At the PBEsol level, a (100)-oriented surface of tetragonal MgGa2SiN4 (I-42m) (6.8 Å thick film) (remark: doubtful) shows an electron work function of 5.89 eV. According to PBEsol, a (001) thin film of Ag4SnSe5 (thickness of about 8 Å, with substitution of the outermost Sn by Zr) has an electron work function of 5.28 eV. At the r2SCAN+rVV10 level, the neutral V_{Ca} defect (next to 3 Ca, 12 Ni and 1 Y) in monoclinic Ca3YNi8 (Cm) (36-site supercell) (remark: doubtful: the average over energy may be far from the value at the Fermi level itself, and can even change the other way) shows a D(E) averaged from about 0.4 eV below to about 0.4 eV above EF of 0.814 states/eV per atom. At the r²SCAN level, hexagonal SrAs (P-6m2) shows a cell parameter a of 4.856 Å and a unit-cell parameter c of 6.093 Å. At the r²SCAN level, the (10-10) surface of KPbBi (P63mc) (12.1 Å film) shows an electron work function of 3.39 eV. According to SevenNet-0 (machine-learned potential), tetragonal VMn2Al5 (I4/mmm) (remark: doubtful: it relaxed to a cell whose proportions differ from the given one's by over 8%) has a V/N of 13.9 A^3/atom. According to LDA, MgRhPdGa (F-43m) has a D(E) averaged from about 0.4 eV below to about 0.4 eV above EF of 0.379 states/eV per atom. At the r2SCAN+D3(BJ)-ATM level, monoclinic Zn3Ta2O8 (C2/c) shows a computed largest gap near EF of 4.298 eV and a computed energy gap between occupied and unoccupied states of 4.298 eV. As measured, Zn3Ta2O8 (C2/c) has a band gap of 4.5 eV (powder, UV-Vis diffuse reflectance). At the HSE12 level, chalcopyrite ZnSnN2 (I-42d) shows a computed minimum direct band gap of 1.600 eV. At the WC level, a (110)-oriented surface of tetragonal Ru2RhPt (P4mm) (7.6 Å thick film) shows a computed band gap of 0.00 eV. At the PBEsol level, a (010)-oriented surface of orthorhombic La2NiGaSi2 (Imm2) (8.4 Å thick film) shows an average nearest-neighbour interatomic distance of 2.528 Å, a slab thickness between the outermost nuclei of 6.605 Å and a shortest interatomic distance d_min of 2.238 Å. According to r2SCAN+SOC, the neutral V_{Ti} defect (site 2 of 3) in orthorhombic NbTi5Si6 (Immm) (relative to the pure elements, supercell of 24 atoms) (remark: doubtful: it includes the strain energy of another functional's geometry) has an E_form of 1.86 eV. At the r2SCAN+rVV10 level, the neutral V_{Ti} defect (15-fold site) in orthorhombic Ti4Al3 (Cmmm) (28-site supercell) shows a D(E) averaged from about 0.4 eV below to about 0.4 eV above EF of 0.729 states/eV per atom. According to HSE06, a (001)-oriented surface of tetragonal Pt2Cu (I4/mmm) (22.3 Å thick film) has a computed band gap of 0.00 eV. According to MS0, A15 triniobium aluminide (Pm-3n) has a V/N of 17.2 A^3/atom. At the HSEsol level, the (101) surface of Mn3Ni2 (P4/mmm) (10.8 Å film) (remark: doubtful: it includes the strain energy of another functional's geometry) shows a specific surface energy of 1.83 J/m^2. According to r2SCAN+rVV10+SOC, hexagonal Zr2In (P63/mmc) has a V/N of 22.1 A^3/atom. According to r²SCAN, a (010)-oriented surface of monoclinic InAl4As2Sb3 (Cm) (4.3 Å thick film) has a conduction band minimum below the vacuum level of 3.60 eV. At the r²SCAN level, a (010) thin film of Hf4O (thickness of about 14 Å, with substitution of the outermost Hf by Sn) shows an electron work function of 4.37 eV. At the r²SCAN level, a (110)-oriented surface of cubic VCrFe2 (F-43m) (4.0 Å thick film) (remark: doubtful) shows a net magnetization of 0.94 μB per atom. According to r²SCAN, monoclinic ordered In0.5Ga0.5P (Cm) has a low-frequency dielectric constant of 12.3. According to PBEsol, a (100)-oriented surface of tetragonal CaCo2P2 (P4/nmm) (3.8 Å thick film) has an average nearest-neighbour interatomic distance of 2.321 Å, a slab thickness between the outermost nuclei of 2.777 Å and a shortest interatomic distance d_min of 2.160 Å. According to r²SCAN, the neutral Pu_{Pt} defect in orthorhombic PuPt (Cmcm) (24-site supercell) has a D(E) averaged from about 0.4 eV below to about 0.4 eV above EF of 1.610 states/eV per atom, a spin polarization P close to the Fermi level of 65.90 %, a total spin moment per cell of 71.06 μB and a maximum atom-resolved spin moment of 6.030 μB. At the revPBE0 level, the In_{Al} defect in rhombohedral perovskite lanthanum aluminate (1 in every 8 substituted) shows a computed largest gap near EF of 6.515 eV and a computed energy gap between occupied and unoccupied states of 6.515 eV. Experimentally, undoped LaAlO3 (perovskite, R-3c) has a band gap of 5.6 eV.